Simulation summary

With HSE06, we obtain for AgBiW2O8 (space group No. 2) a lowest optical phonon at the zone centre (negative if imaginary) of -47.89 cm⁻¹.
Calculations on perovskite Ti3AlC (biaxially strained by +2.4% in the (001) plane, cell otherwise fixed) with PET-MAD-S 1.6 (machine-learned potential) yield a lowest optical phonon at the zone centre (negative if imaginary) of 221.5 cm⁻¹.
Calculations on Mg2Zn5STe6 (space group No. 160) with PBEsol yield an energy of formation of -0.53 eV per atom.
As measured, unstrained Ba2YTaO6 (Fm-3m) has a band gap of 4.6 eV (powder, diffuse reflectance). Calculations on Ba2YTaO6 (space group No. 12) (same cell size and shape as Ba2LaTaO6) with M05 yield a calculated smallest direct gap of 5.921 eV.
With SevenNet-0 (machine-learned potential), we obtain for TiNb3C4 (space group No. 221) (same cell size and shape as Nb3CrC4) (remark: without LO-TO splitting) a top optical phonon of 524 cm⁻¹.
Calculations on LaYCuZn (space group F-43m) with r2SCAN (remark: without LO-TO splitting) yield a top optical phonon of 135 cm⁻¹.
Calculations on FePd2Cu (space group P4/mmm) (+0.75% uniaxial strain along [001]) with HISS (remark: doubtful: it relaxed to a cell whose proportions differ from the given one's by over 8%) yield a density of states within about 0.2 eV of the Fermi level of 0.201 states/eV per atom, a spin polarisation near the Fermi level of -10.36 %, a largest spin moment on one atom of 3.638 μB and a uniaxial stress, positive in tension of 3.498 GPa.
Calculations on BaB2GeO6 (space group No. 148) (ε_[0001] = -1.5%, uniaxial) with PBEsol yield an energy relative to the unstrained cell of 0.635 meV/atom and a uniaxial stress, positive in tension of -1.150 GPa.
With HSE06, we obtain for Rh2ZnIn (space group No. 123) (biaxially strained by +2% in the (110) plane, cell otherwise fixed) a lowest optical phonon at the zone centre (negative if imaginary) of 116.8 cm⁻¹.
Calculations on ordered Cd0.25Zn0.75O (space group No. 160) (P = 3 GPa) with PET-OMAD-S (machine-learned potential) (remark: without LO-TO splitting) yield a top optical phonon of 588 cm⁻¹.
Calculations on Ta4Mo (space group No. 12) with r2SCAN yield a density of states within about 0.2 eV of the Fermi level of 1.009 states/eV per atom, a Drude plasma energy (mean over directions) of 6.318 eV and a resistivity times mean free path, ρλ (mean over directions) of 6.977 10⁻¹⁶ Ω m².
With HISS+SOC, we obtain for ordered Sn0.125Ge0.625Si0.25 (space group No. 35) (+3% isotropic strain within the (001) plane) a volume of 23.9 Å³ per atom.
Calculations on Ag2CdSiSe3Te (space group Cm) with r2SCAN yield a hole mass (harmonic mean over directions) of 0.837 m_e.
With PBEsol, we obtain for Tl2ZrCl4IBr (space group No. 8) (+4.5% isotropic strain within the (001) plane) a mean electronic relative permittivity of 4.343 and a long-wavelength refractive index (mean over directions) of 2.084.
With PET-OMat-S (machine-learned potential), we obtain for Mg3Cu4Al (space group No. 123) a lowest optical phonon at the zone centre (negative if imaginary) of 86.15 cm⁻¹.
When MgZn2O3 (alloy, P63mc) is measured, the band gap is 3.99 eV (film, optical transmission). With DD-RSH-CAM, we obtain for MgZn2O3 (space group I-4m2) a calculated band gap of 4.68 eV.